Calculations on BiTl2AsCl8 (Immm, orthorhombic) with DFT-PBEsol yield a calculated Eg of 1.15 eV.
With DFT-PBEsol, we obtain for BAlP2 (R3m) a calculated Eg of 0.34 eV.
Calculations on the (110) Al4CoRh2Ru surface (P4mm, tetragonal) (10.4-Å-thick slab) with DFT-PBEsol yield a calculated Eg of 0.00 eV.
With SCAN, we obtain for LiGaGe (P63mc) a calculated Eg of 0.00 eV.
With PBE+D3(BJ), we obtain for an isolated sheet of Ga2TeSe (R3m, rhombohedral) (3-layer-thick film) a calculated Eg of 0.61 eV. In experiments on GaTe0.5Se0.5 (alloy, monoclinic, C2/m), the band gap is 1.8 eV (nanostructure, photoluminescence).
With rev-vdW-DF2, we obtain for the (110) surface of W2GeSi3 (P4mm) (9.2 Å film) a calculated Eg of 0.00 eV.
Calculations on the (010) Ta2O5 surface (Pmmn, orthorhombic) (6.5-Å-thick slab) with HSE06@PBE yield a calculated Eg of 3.79 eV. Measurements on bulk Ta2O5 (phase not stated) find a band gap of 3.9 eV.
Calculations on the (010) Zn4S2SeTe surface (Cm, monoclinic) (4.0-Å-thick slab) with HSE06@PBE yield a calculated Eg of 3.55 eV.
Calculations on Rb4HCl3 (P4/mmm, tetragonal) with PBE0@PBE yield a calculated Eg of 5.01 eV.
Calculations on a thin (111)-oriented layer of CaCl2 (around 8 angstroms thick, outermost chlorine swapped out for fluorine) with HSE06@PBE yield a calculated Eg of 6.41 eV.
Calculations on AlBaSiH (P3m1, trigonal) with DFT (r2SCAN) yield a calculated Eg of 0.89 eV.
With DFT-PBE, we obtain for the (010) surface of Hf5NbC6 (C2/m) (4.9 Å film) a calculated Eg of 0.00 eV.
With HSEsol, we obtain for rutile SnO2 (P42/mnm) a calculated Eg of 2.67 eV. Measurements on it find a band gap of 3.6 eV (300 K, optical).
Calculations on the (111) NaTl-type CdLi surface (Fd-3m, cubic) (11.5-Å-thick slab) with rSCAN yield a calculated Eg of 0.00 eV.
With PBE0@PBE, we obtain for SiGe (Ama2) a calculated Eg of 1.63 eV. As measured, Si0.5Ge0.5 (alloy, amorphous) has an optical gap of 1.45 eV (film, hydrogenated a-Si,Ge:H, about 50 at.% Ge, glow discharge, Tauc plot).
With DFT (LDA), we obtain for the (110) TiHfN2 surface (P4/mmm, tetragonal) (6.6-Å-thick slab) a calculated Eg of 0.00 eV.